Calculations on ordered Cd<sub>0.5</sub>Zn<sub>0.5</sub>O in P3m1 with SevenNet-0 (machine-learned potential) yield a cell volume per atom of 14.6 Å^3/atom.
With DFT (PBEsol), we obtain for cubic perovskite PbSnO3 in Pm-3m a cell volume per atom of 13.6 Å^3/atom. Measurements on PbSnO3 (Fd-3m) find a volume of 15.39 Å³/atom (diffraction).
With DFT (LDA), we obtain for La<sub>2</sub>AgGaSb<sub>4</sub> in P-4m2 a cell volume per atom of 25.6 Å^3/atom.
Calculations on Ba<sub>3</sub>Zr<sub>2</sub>SnO<sub>9</sub> in P4/mmm with DFT (PBE) yield a cell volume per atom of 15.0 Å^3/atom.
With DFT (r2SCAN), we obtain for ordered CoGe<sub>0.5</sub>Si<sub>0.5</sub> in P2<sub>1</sub>/c a cell volume per atom of 12.1 Å^3/atom.
Calculations on MgSn2O5 in Cmcm with SevenNet-l3i5 (machine-learned potential) yield a cell volume per atom of 13.5 Å^3/atom.
With DFT (PBEsol), we obtain for GaBP<sub>2</sub> in R3m a cell volume per atom of 15.6 Å^3/atom.
With DFT (r2SCAN), we obtain for LuAl<sub>3</sub>O<sub>6</sub> in R3 a cell volume per atom of 9.5 Å^3/atom.
With DFT (PBEsol), we obtain for ScInAlN<sub>3</sub> in P3m1 (+1% biaxial strain in the (0001) plane) a cell volume per atom of 10.9 Å^3/atom.
Calculations on Nb<sub>3</sub>C<sub>2</sub> in P6<sub>3</sub>/mmc with DFT (r2SCAN) yield a cell volume per atom of 13.4 Å^3/atom.
Calculations on CaZrO2Se in Amm2 with CHGNet 0.3.0 (machine-learned potential) yield a cell volume per atom of 18.6 Å^3/atom.
With PBE+D3(BJ), we obtain for CdI2-type MgBr<sub>2</sub> (-0.5% biaxial strain in the (0001) plane) a cell volume per atom of 26.1 Å^3/atom.